compound	symmetry	theory	result	expt.
K2ScSbTe4	P2/m	r2SCAN+rVV10 shifted to the HSE06 gap	n(589 nm, E ⊥ ab) 3.20; index of refraction for a-polarized light (589 nm) 5.27; b-axis refractive index at 589 nm 5.60	-
Ra3Sc4O9	No. 166	r2SCAN shifted to the HSE06 gap	direct optical absorption onset E_onset at 1 μm⁻¹ 5.30 eV; computed E_onset − E_g 0.18 eV; direct optical absorption onset E_onset at 10 μm⁻¹ 5.70 eV; absorption coefficient at 589 nm from direct transitions 0.00 per μm; photovoltaic efficiency limit of a 0.5 μm film from direct optical transitions 0.0 %	-
MgCuZn4	No. 51	r2SCAN	CIE 1976 lightness 88; CIELAB a* (+ red, − green) -1; b* -3; C* 3	-
Ba2ZrW2N6	R-3m	r2SCAN	n-type DOS effective mass 0.99 m₀; CB effective density of states at 300 K 2.5e+19 per cm³; E_CB2 − E_CB1 1.55 eV; hole mass 1.2 m₀; hole DOS mass m_dh 1.4 m₀; effective density of states for holes at T = 300 K 4.1e+19 per cm³	-
RbVBrCl4	C2/m	r2SCAN+U+rVV10 shifted to the HSE06 gap	computed E_onset − E_g 0.02 eV; direct optical absorption onset E_onset at 10 μm⁻¹ 3.11 eV; absorption coefficient at 589 nm from direct transitions 0.00 per μm; photovoltaic efficiency limit of a 0.5 μm film from direct optical transitions 10.4 %	-
SrRh3Sn2	P6/mmm	r2SCAN	bulk elastic modulus 120 GPa	-
K2Fe(SO4)2·6H2O	No. 14	r2SCAN+U	atomic volume 10.6 Å³/atom	volume 10.69 Å³/atom (295 K, diffraction)
MgZn11Ga	C2/m	r2SCAN	bulk elastic modulus 80 GPa	-
CaLa2AlN	No. 123	r2SCAN+rVV10	Im ε_inter at ħω = 3 eV 8.9; Im ε_inter at ħω = 5 eV 8.0	-
Sc2Co3Ga5	No. 72	r2SCAN	formation energy -0.42 eV atom⁻¹	-
Sc2RuAuC	No. 123	r2SCAN	V_zz at the Sc nucleus -7.43 ×10²¹ V/m²; Sc quadrupolar asymmetry parameter η_Q 0.39; magnitude of the Sc quadrupole coupling constant 39.5 MHz; highest Sc NQR frequency 8.34 MHz; V_zz at the Ru nucleus -27.7 ×10²¹ V/m²; Ru quadrupolar asymmetry parameter η_Q 0.00	-
TiCrAg	No. 129	r2SCAN	Bader partial charge averaged over Ti sites 0.99 e; Bader partial charge averaged over Cr sites -0.51 e; Bader partial charge averaged over Ag sites -0.48 e	-
ordered Hf0.25Zr0.75C	No. 221	r2SCAN	CIE 1976 lightness 72; CIELAB a* (+ red, − green) 1; b* 5; C* 5	-
Fe2PtAl	F-43m	r2SCAN	Im ε_inter at ħω = 0.5 eV 31; Im ε_inter at ħω = 0.75 eV 20; Im ε_inter at ħω = 1 eV 12; Im ε_inter at ħω = 1.25 eV 21; Im ε_inter at ħω = 1.5 eV 26; Im ε_inter at ħω = 2 eV 17	-
CrPd12Ga3	No. 123	r2SCAN	Cr 3d electron count per atom (filled states) 4.8; centroid of the occupied Cr 3d PDOS (E_F = 0) -1.89 eV; Pd 4d electron count per atom (filled states) 9.3; centroid of the occupied Pd 4d PDOS (E_F = 0) -2.75 eV; Ga 4s electron count per atom (filled states) 1.2; centroid of the occupied Ga 4s PDOS (E_F = 0) -6.47 eV	-
InAl2CrS6	C2/c	r2SCAN+SOC	MCA constant 0.013 MJ/m³; MCA energy 0.017 meV per magnetic atom; spin-only saturation magnetization μ₀M_s 0.17 T	-
LaCu2Si	No. 166	r2SCAN	single-crystal elastic constant C11 187 GPa; single-crystal elastic constant C12 67.6 GPa; single-crystal elastic constant C13 53.7 GPa; single-crystal elastic constant C33 137 GPa; single-crystal elastic constant C44 26.9 GPa; single-crystal elastic constant C14 1.5 GPa	-
C15H16Cl2N2Pd	No. 2	r2SCAN+rVV10	m_e* 11.00 m₀	-
Y2Au2Al	No. 127	r2SCAN	CIE 1976 lightness 78; CIELAB a* (+ red, − green) 8; b* 7; C* 11	-
CaMg3In2	No. 12	r2SCAN	ρλ figure of merit along the worst transport axis 35.2 ×10⁻¹⁶ Ω m²	-
BaFe(PO4)F2	No. 14	r2SCAN+U	log-log slope of magnetic moment versus volume 0.03; B 83.4 GPa	-
Mn2Fe3Cr(PO4)6	No. 1	r2SCAN+U	log-log slope of magnetic moment versus volume 0.17; B 132 GPa	-
LiSr2ScB4O10	No. 14	r2SCAN shifted to the HSE06 gap	direct optical absorption onset E_onset at 1 μm⁻¹ 7.02 eV; computed E_onset − E_g 0.26 eV; direct optical absorption onset E_onset at 10 μm⁻¹ 7.28 eV; absorption coefficient at 589 nm from direct transitions 0.00 per μm; photovoltaic efficiency limit of a 0.5 μm film from direct optical transitions 0.0 %	-
Pb2MnPuO6	C2/m	r2SCAN+U shifted to the HSE06 gap	direct optical absorption onset E_onset at 1 μm⁻¹ 2.84 eV; computed E_onset − E_g 0.12 eV; direct optical absorption onset E_onset at 10 μm⁻¹ 3.25 eV; absorption coefficient at 589 nm from direct transitions 0.00 per μm; photovoltaic efficiency limit of a 0.5 μm film from direct optical transitions 6.3 %	-